Simulation summary

| compound | space group | case | method | remark | result | experimental value |
|---|---|---|---|---|---|---|
| InBP2 | P-4m2 | - | GGA-PBEsol | - | volume 17.5 Å³ per atom | - |
| ZrGe3Si2N8 | C2 | under biaxial strain of -1.5% in the (001) plane | GGA-PBEsol | - | lattice constant a 9.520 Å; lattice constant b 6.587 Å; lattice constant c 6.589 Å; density 5.160 g/cm³; mean distance to the nearest neighbour 1.774 Å; shortest distance from Zr to its first shell of neighbours 2.017 Å | - |
| rocksalt CdS | Fm-3m | - | AM05 | - | calculated smallest direct gap 1.808 eV | CdS (P63mc): band gap = 2.4 eV (bulk) |
| YIn2BN4 | I4/mmm | - | PET-OMAD-S (machine-learned potential) | - | elastic constant C44 40.82 GPa | - |
| Na2GeS3 | Cmc21 | - | MACE-MPA-0+D3(BJ) (machine-learned potential) | without LO-TO splitting | top optical phonon 400 cm⁻¹ | - |
| BaSrHf2O6 | P4/mmm | under biaxial strain of +0.5% in the (110) plane | GGA-PBEsol | - | lattice constant a 4.128 Å; lattice constant c 8.290 Å; density 7.967 g/cm³; mean distance to the nearest neighbour 2.229 Å; shortest distance from Hf to its first shell of neighbours 2.044 Å; longest distance from Hf to its first shell of neighbours 2.101 Å | - |
| LuAuGe | P63mc | +1% strain applied along the [0001] axis | GGA-PBE | - | lattice constant a 4.439 Å; lattice constant c 7.242 Å; density 11.95 g/cm³; mean distance to the nearest neighbour 2.750 Å; shortest distance from Lu to its first shell of neighbours 2.949 Å; longest distance from Lu to its first shell of neighbours 3.621 Å | unstrained LuAuGe (P63mc): a = 4.378, c = 7.114 Å (diffraction) |
| GeHf5N8 | I-4 | - | GGA-PBE | - | volume 14.8 Å³ per atom | - |